{"formula": "Y3Al5N8", "sg": "Cmm2, orthorhombic", "xc": "PW91", "remark": "doubtful: it includes the strain energy of another functional's geometry", "ΔH_f [eV per atom]": -1.41}
{"formula": "AlInGa2P3As", "sg": "Ima2, orthorhombic", "xc": "PBEsol", "ΔH_f [eV per atom]": -0.35}
{"formula": "LaHfNO2", "sg": "Pmma, orthorhombic", "xc": "PBE", "ΔH_f [eV per atom]": -2.75}
{"formula": "TaWB4", "sg": "P-6m2, hexagonal", "xc": "PBE", "ΔH_f [eV per atom]": -0.50}
{"formula": "MnFe2CoPt8", "sg": "Pmm2, orthorhombic", "xc": "PBE", "ΔH_f [eV per atom]": -0.24}
{"formula": "TiMoPt4", "sg": "F-43m", "xc": "PBE", "remark": "doubtful: it includes the strain energy of another functional's geometry", "ΔH_f [eV per atom]": -0.12}
{"formula": "Zn2InN", "sg": "Cmcm, orthorhombic", "xc": "revPBE", "ΔH_f [eV per atom]": 0.14}
{"formula": "TaAl5", "sg": "P6_322, hexagonal", "xc": "TPSS", "remark": "doubtful: it includes the strain energy of another functional's geometry", "ΔH_f [eV per atom]": -0.16}
{"formula": "NbTaTi2Si4", "sg": "Pmm2, orthorhombic", "xc": "PBE", "remark": "doubtful: it includes the strain energy of another functional's geometry", "ΔH_f [eV per atom]": -0.42}
{"formula": "HfSiO4", "sg": "F-43m, cubic", "xc": "r2SCAN+D3(BJ)-ATM", "ΔH_f [eV per atom]": -3.22, "measured": "HfSiO4 (I41/amd): formation enthalpy = -2050 kJ/mol (powder, 298 K, drop solution calorimetry)"}
{"formula": "SbNbS4", "sg": "P3m1", "xc": "PBEsol", "remark": "doubtful: it includes the strain energy of another functional's geometry", "ΔH_f [eV per atom]": -0.54}
{"formula": "CoPtPd2Si4", "sg": "Pm, monoclinic", "xc": "PBE", "ΔH_f [eV per atom]": -0.58}